| Crystal | Symmetry | System | Method | Remark | Result | measured |
|---|---|---|---|---|---|---|
| CdCu2S2Se2Si | #42 | Cl at the Se position (ClSe), 1 out of 8 | HSE06 hybrid DFT | - | theoretical max. energy gap near EF 1.612 eV; theoretical energy gap between occupied and unoccupied states 0.000 eV | - |
| BaGeO4Sr | #11 | - | HSEsol | - | theoretical max. energy gap near EF 5.339 eV; theoretical energy gap between occupied and unoccupied states 5.339 eV | - |
| Mo3S3Te5W | #6 | - | SCAN+rVV10 | - | theoretical max. energy gap near EF 0.838 eV; theoretical energy gap between occupied and unoccupied states 0.838 eV | - |
| Ge2HfO8Zr | #6 | - | HSE06 hybrid DFT | - | theoretical max. energy gap near EF 3.861 eV; theoretical energy gap between occupied and unoccupied states 3.861 eV | - |
| zeta-Nb2O5 | - | Sc at the Nb position (ScNb), 1 out of 8 | r2SCAN meta-GGA | doubtful | theoretical max. energy gap near EF 2.044 eV | Nb2O5 (phase not stated): band gap = 3.4 eV (n-type) |
| Gd3O6Y | #148 | Pb at the Y position (PbY) (site 2 of 2), 1 out of 4 | HISS | - | theoretical max. energy gap near EF 2.853 eV; theoretical energy gap between occupied and unoccupied states 1.417 eV; total spin magnetic moment of the cell 85 μ_B; maximum local spin moment 6.920 μ_B | - |
| Fe2Ge3 | #116 | neutral vacant Fe site (VFe) (site 3 of 3), periodic cell with 40 atoms | HSE06 hybrid DFT | - | theoretical max. energy gap near EF 0.359 eV; theoretical energy gap between occupied and unoccupied states 0.359 eV | - |
| Al2GaIn3P6 | #6 | - | DFT (PBEsol) | - | theoretical max. energy gap near EF 1.362 eV; theoretical energy gap between occupied and unoccupied states 1.362 eV | - |
| BaO4W | #15 | - | vdW-DF-cx | - | theoretical max. energy gap near EF 4.868 eV; theoretical energy gap between occupied and unoccupied states 4.868 eV | - |
| O4TaV | #12 | neutral vacant Ta site (Va_Ta), periodic cell with 36 atoms | HSE06 hybrid DFT | doubtful | theoretical max. energy gap near EF 1.006 eV | - |
| MgS2SeZn2 | #8 | - | GW (G₀W₀@r2SCAN) | - | theoretical max. energy gap near EF 3.498 eV; theoretical energy gap between occupied and unoccupied states 3.498 eV | - |
| P2Si | - | Ge at the P position (GeP) (site 2 of 4) in a sheet, 1 out of 32 | HSE06 hybrid DFT | - | theoretical max. energy gap near EF 0.900 eV; theoretical energy gap between occupied and unoccupied states 0.854 eV; total spin magnetic moment of the cell 1 μ_B; maximum local spin moment 0.248 μ_B | - |
| BaHfS3 | #65 | vanadium at the Hf position, 1 out of 6 | HSE06 hybrid DFT | - | theoretical max. energy gap near EF 0.986 eV; theoretical energy gap between occupied and unoccupied states 0.986 eV; total spin magnetic moment of the cell 1 μ_B; maximum local spin moment 1.131 μ_B | - |
| wurtzite-stannite Cu2GeS4Zn | - | Ti at the Cu position (TiCu), 1 out of 8 | r2SCAN meta-GGA | - | theoretical max. energy gap near EF 0.483 eV; theoretical energy gap between occupied and unoccupied states 0.483 eV | undoped Cu2GeS4Zn (wurtz-stannite, Pmn21): band gap = 2.02 eV (300 K, indirect, average or recommended value) |
| FeO3Rb3 | #12 | F at the O position (FO) (5-fold site), 1 out of 12 | B3LYP | - | theoretical max. energy gap near EF 2.686 eV; theoretical energy gap between occupied and unoccupied states 2.686 eV; total spin magnetic moment of the cell 1 μ_B; maximum local spin moment 3.801 μ_B | - |
| CdZnS2 | Pmm2 | P substituting for S (next to 4 Cd), 1 in 12 | DFT (PBEsol) | - | theoretical max. energy gap near EF 0.902 eV; theoretical energy gap between occupied and unoccupied states 0.000 eV | - |
| ordered GaP0.875As0.125 | #42 | Si at the Ga position (SiGa) (site 4 of 4), 1 out of 24 | HSE06 hybrid DFT | - | theoretical max. energy gap near EF 2.100 eV; theoretical energy gap between occupied and unoccupied states 0.000 eV | - |
| MgSnTe4Tl2 | #121 | neutral vacant Sn site (VSn), periodic cell with 32 atoms | HSE06 hybrid DFT | - | theoretical max. energy gap near EF 0.769 eV; theoretical energy gap between occupied and unoccupied states 0.769 eV | - |
| AgF6PtRb | #149 | - | HSE06 hybrid DFT | - | theoretical max. energy gap near EF 4.221 eV; theoretical energy gap between occupied and unoccupied states 4.221 eV | - |
| galena (PbS) | #225 | - | sX-LDA | - | theoretical max. energy gap near EF 0.530 eV; theoretical energy gap between occupied and unoccupied states 0.530 eV | band gap = 0.41 eV (bulk) |
| Ca4Hf4Ge4O19Cl | C2 | - | HSE06 hybrid DFT | - | theoretical max. energy gap near EF 4.805 eV; theoretical energy gap between occupied and unoccupied states 0.000 eV | - |
| Cu2CdSiS3Se | Cm | As substituting for S (site 1 of 2), 1 in 12 | DFT-LDA | - | theoretical max. energy gap near EF 0.552 eV; theoretical energy gap between occupied and unoccupied states 0.000 eV | - |
| SnGe5Se5Te | P3m1 | neutral Sn vacancy, 48-atom cell | HSE06 hybrid DFT | - | theoretical max. energy gap near EF 0.377 eV; theoretical energy gap between occupied and unoccupied states 0.000 eV | - |
| AsCsZn | #187 | neutral vacant Zn site (VZn), periodic cell with 36 atoms | HSE06 hybrid DFT | doubtful | theoretical max. energy gap near EF 0.549 eV; total spin magnetic moment of the cell 2 μ_B | - |
| GaIn2N6Sc3 | #6 | - | r2SCAN+rVV10 | - | theoretical max. energy gap near EF 1.268 eV; theoretical energy gap between occupied and unoccupied states 1.268 eV | - |
| ordered Cd0.5Zn0.5Se | #122 | - | HSE06 hybrid DFT | - | theoretical max. energy gap near EF 1.853 eV; theoretical energy gap between occupied and unoccupied states 1.853 eV | Cd0.5Zn0.5Se (alloy, F-43m): band gap = 2.1 eV (experimental value quoted from Adachi's 2009 compilation) |
| AgAl3As2Se2 | #115 | Sn at the As position (SnAs), 1 out of 8 | HSEsol | - | theoretical max. energy gap near EF 0.650 eV; theoretical energy gap between occupied and unoccupied states 0.000 eV; maximum local spin moment 0.268 μ_B | - |
| ordered In0.4Al0.6Sb | #8 | Hg at the In position (HgIn), 1 out of 6 | DFT (PBEsol) | - | theoretical max. energy gap near EF 0.398 eV; theoretical energy gap between occupied and unoccupied states 0.000 eV | - |
| Ag2MgSSe3Si | #8 | Br at the Se position (BrSe) (site 1 of 2), 1 out of 12 | DFT (PBEsol) | doubtful | theoretical max. energy gap near EF 0.430 eV | - |
| LiMnSb | P4/nmm | neutral H interstitial, 24-atom cell | HISS | - | theoretical max. energy gap near EF 0.618 eV; theoretical energy gap between occupied and unoccupied states 0.618 eV; total spin magnetic moment of the cell 1 μ_B; maximum local spin moment 4.598 μ_B | - |
| As2K2Ti | #72 | Sc at the Ti position (ScTi), 1 out of 6 | HSE06 hybrid DFT | - | theoretical max. energy gap near EF 0.986 eV; theoretical energy gap between occupied and unoccupied states 0.000 eV | - |
| benitoite-type BaO9Si4 | - | Be at the Si position (BeSi) (4-fold site), 1 out of 8 | GW (G₀W₀@r2SCAN) | - | theoretical max. energy gap near EF 3.473 eV; theoretical energy gap between occupied and unoccupied states 2.346 eV | - |